First-principles data

Q: What does hybrid DFT (HSE06) give for neutral v<sub>Te</sub> (site 3 of 4) in molybdenum vanadium telluride (Mo<sub>3</sub>VTe<sub>8</sub>) (space group P-6m2, #187) (36-atom supercell)?
A: The calculated largest energy gap near the Fermi level is 0.308 eV, the calculated energy of the lowest unoccupied state relative to the highest occupied state is 0.308 eV, the total magnetization of the cell is 5 μB and the largest local magnetic moment (spin contribution) is 1.505 μB.

Task: estimate the HISS result for Pb<sub>Sn</sub> in stannite Cu<sub>2</sub>HgSnSe<sub>4</sub> (sublattice concentration 1/5).
Answer: calculated largest energy gap near the Fermi level 0.449 eV and calculated energy of the lowest unoccupied state relative to the highest occupied state 0.449 eV
As measured, undoped Cu2HgSnSe4 (stannite, I-42m) has a band gap of 0.17 eV (300 K, direct).

Q: What does HSEsol give for Sb substituting for Bi (site 1 of 2) in Sr2Bi2O5 (space group Pnma) (1 in 8)?
A: The calculated largest energy gap near the Fermi level is 3.001 eV and the calculated energy of the lowest unoccupied state relative to the highest occupied state is 3.001 eV.

Q: What does DFT (PBEsol) give for neutral S<sub>Ge</sub> in Sr<sub>4</sub>GeS<sub>5</sub> (space group I4, #79) (40-atom supercell)?
A: The calculated largest energy gap near the Fermi level is 1.316 eV and the calculated energy of the lowest unoccupied state relative to the highest occupied state is 1.316 eV.

Task: estimate the DD-RSH-CAM result for Cs<sub>4</sub>Sb<sub>2</sub>O<sub>5</sub> (space group Cm, #8).
Answer: calculated largest energy gap near the Fermi level 5.333 eV and calculated energy of the lowest unoccupied state relative to the highest occupied state 5.333 eV

Q: What does rVV10 give for cobalt sulfide (CoS<sub>26</sub>) (space group P1, #1)?
A: The calculated largest energy gap near the Fermi level is 0.455 eV and the calculated energy of the lowest unoccupied state relative to the highest occupied state is 0.455 eV.

Task: estimate the r2SCAN+D3(BJ)-ATM result for neutral V<sub>H</sub> (site 1 of 2) in ZnP<sub>2</sub>O<sub>4</sub>H<sub>4</sub> (space group Pmma, #51) (44-atom supercell).
Answer: calculated largest energy gap near the Fermi level 2.043 eV and calculated energy of the lowest unoccupied state relative to the highest occupied state 2.043 eV

Task: estimate the DD-RSH-CAM result for Rh<sub>Y</sub> in M'-type YTaO<sub>4</sub> (sublattice concentration 1/4).
Answer: calculated largest energy gap near the Fermi level 5.459 eV and calculated energy of the lowest unoccupied state relative to the highest occupied state 5.459 eV
As measured, undoped YTaO4 (P2/c) has a band gap of 5.1 eV (powder, absorption edge and luminescence excitation).

Task: estimate the DD-r2SCANH result for SrCaNI (space group P-6m2).
Answer: calculated largest energy gap near the Fermi level 3.762 eV and calculated energy of the lowest unoccupied state relative to the highest occupied state 3.762 eV

Task: estimate the hybrid DFT (HSE06) result for P substituting for Se in CdZnSeTe (space group R3m) (25% P).
Answer: calculated largest energy gap near the Fermi level 0.974 eV and calculated energy of the lowest unoccupied state relative to the highest occupied state 0.000 eV

Task: estimate the HISS result for Nb<sub>Cr</sub> in Cr<sub>2</sub>Ag<sub>2</sub>SbS<sub>6</sub> (space group C2/m, #12) (sublattice concentration 1/6).
Answer: calculated largest energy gap near the Fermi level 0.748 eV, calculated energy of the lowest unoccupied state relative to the highest occupied state 0.748 eV, total magnetization of the cell 14 μB and largest local magnetic moment (spin contribution) 2.962 μB

Q: What does hybrid DFT (HSE06) give for Si<sub>Te</sub> in NiAs-type MgTe (space group P6<sub>3</sub>/mmc, #194) (sublattice concentration 1/24)?
A: The calculated largest energy gap near the Fermi level is 0.895 eV, the calculated energy of the lowest unoccupied state relative to the highest occupied state is 0.895 eV, the total magnetization of the cell is 2 μB and the largest local magnetic moment (spin contribution) is 0.792 μB.
When undoped MgTe (phase not stated) is measured, the band gap is 3.49 eV.